First-principles data

[LDA] zinc-blende Si0.5Ge0.5 (110), slab thickness 11.7 Å, H-passivated: CBM depth below vacuum = 3.67 eV
[MS2] tetragonal ZrSiS (100) in No. 129, film 8.8 angstroms in thickness: calculated band-gap energy = 0.00 eV [experiment: bulk ZrSiS (tetragonal layered, P4/nmm): band gap 0 eV (metallic, no gap)]
[GGA-PBEsol] rhombohedral ordered Hg0.2Zn0.8S (11-20) in No. 160, film 5.8 angstroms in thickness: CBM depth below vacuum = 3.99 eV
[GGA-PBE] beta-CuPd: volume = 13.7 Å3/atom [experiment: volume 13.34 Å³/atom (diffraction)]
[PW91] cubic SrF2 in Fm-3m: calculated E_g^dir = 6.929 eV
[HSE06@PBE] hawleyite (CdS), (110) slab, film 12.6 angstroms in thickness: ionization potential (IP) = 6.65 eV [experiment: CdS (phase not stated): ionisation energy 6.7 eV (single crystal, (110) face, 1x1 surface)]
[HSE06@PBE] hexagonal MgS (10-10) in No. 186, film 3.5 angstroms in thickness: calculated E_g^dir = 2.078 eV
[GGA-PBE] orthorhombic ordered SrCaSi0.5Ge0.5 in No. 31 (remark: doubtful: it includes the strain energy of another functional's geometry): E_form = -0.52 eV atom⁻¹
[r²SCAN] zinc-blende GaBi in F-43m: volume = 32.1 Å3/atom
[HSE06@PBE] WMoTe2Se2, sheet: CBM depth below vacuum = 3.23 eV
[PET-MAD-S 1.6 (machine-learned potential)] monoclinic ordered Zr0.5Ti0.5NbN2 (010) in No. 12, film 7.8 angstroms in thickness: surface energy γ = 2.65 J/m^2
[GGA-PBEsol] rhombohedral ordered In0.4Al0.6P0.4As0.6 (11-20) in No. 160, film 4.1 angstroms in thickness: calculated E_g^dir = 1.970 eV
[GGA-PBE] orthorhombic Cu3AgCo (010) in No. 44, film 5.5 angstroms in thickness: magnetization M = 0.37 μB per atom
[HSE06@PBE] monoclinic Ge2N2O in No. 8: calculated largest gap near E_F = 4.296 eV, calculated energy gap between occupied and unoccupied states = 4.296 eV
[GGA-PBEsol] LaOBiTe2 in P4/nmm, (110) surface, 4.2 Å film (remark: doubtful: the cells may differ in a second way, such as a distortion that only some of them made, so their differences needn't come from the stated change): surface energy γ = 0.35 J/m^2
[LDA] trigonal ordered Mg0.75Zn0.25I2 in No. 164: volume = 30.7 Å3/atom
[MACE-MPA-0 (machine-learned potential)] monoclinic GeHfSiO6 in No. 3: E_form = -2.72 eV atom⁻¹
[GGA-PBE] RbLi2H3 in P-3m1, Mg substituting for Li, 1 in 8 (remark: doubtful): net spin magnetic moment per cell = 0.218 Bohr magnetons, largest atomic spin magnetic moment = 0.009 Bohr magnetons
[r2SCAN+D3(BJ)] tetragonal BiSrS2F in No. 129, ultrathin sheet, 2-layer stack: mean NN distance = 2.552 Å, distance between the outermost atomic planes = 24.70 Å, mean interlayer distance = 13.94 Å
[optB86b-vdW] monoclinic WSeS in No. 12, ultrathin sheet, 1-layer slab: calculated E_g^dir = 1.792 eV [experiment: WSeS (alloy, P63/mmc): optical gap 1.77 eV (1 layer, micro-photoluminescence peak)]
[SevenNet-l3i5 (machine-learned potential)] tetragonal Ti2LiO4 in No. 141, neutral native O interstitial (O_i), 28-atom host supercell, chemical potentials taken from the elemental phases: formation enthalpy = -0.87 eV
[GGA-PBEsol] monoclinic ordered Hf0.5Ti0.5O2 in No. 4, neutral Hf on the Ti site (HfTi), 24-atom simulation cell: average outward displacement of the defect's nearest neighbors = 0.060 Å, max. displacement of host atoms = 0.104 Å
[LDA] MoPt2-type Ni2V (010), film 3.5 angstroms in thickness: E_vac − E_F = 4.82 eV
[GGA-PBEsol] zinc-blende AlAs in F-43m, (110) surface, 6.0 Å film: ionization potential (IP) = 5.39 eV [experiment: AlAs (F-43m): ionisation energy 6 eV]
[PBE+D3(BJ)] hexagonal Zn2CdTe3 in No. 186, Zn-site Al (AlZn) (site 1 of 2), site fraction 1/12 (remark: doubtful): net spin magnetic moment per cell = 0.106 Bohr magnetons, largest atomic spin magnetic moment = 0.030 Bohr magnetons
[vdW-DF] alpha-SnO in P4/nmm, neutral Li interstitial, under -0.75% of biaxial strain in the (001) plane, 32-atom cell, O-rich (remark: doubtful: it includes the strain energy of another functional's geometry): formation enthalpy = 0.23 eV
[GGA-PBE] orthorhombic ordered Ta0.5Nb0.5As0.5P0.5 (010) in No. 44, film 5.2 angstroms in thickness: E_vac − E_F = 4.47 eV
[WC] LaPd2Ge2 in I4/mmm, (100) surface, 4.4 Å film: near-Fermi-level density of states (DOS, window half-width ≈ 0.2 eV) = 0.847 states/eV per atom
[r²SCAN] hexagonal AgLa3GeS7 in No. 173: E_form = -1.78 eV atom⁻¹
[GGA-PBEsol] C15 Mg2La in Fd-3m, Ag substituting for Mg, 1 in 16: substitutional energy = -0.33 eV
[r²SCAN] rhombohedral YKS2 (11-20) in No. 166, film 6.1 angstroms in thickness: calculated E_g^dir = 2.190 eV
[LDA] Ba2ZrPbO6 in P4/mmm: calculated band-gap energy = 1.69 eV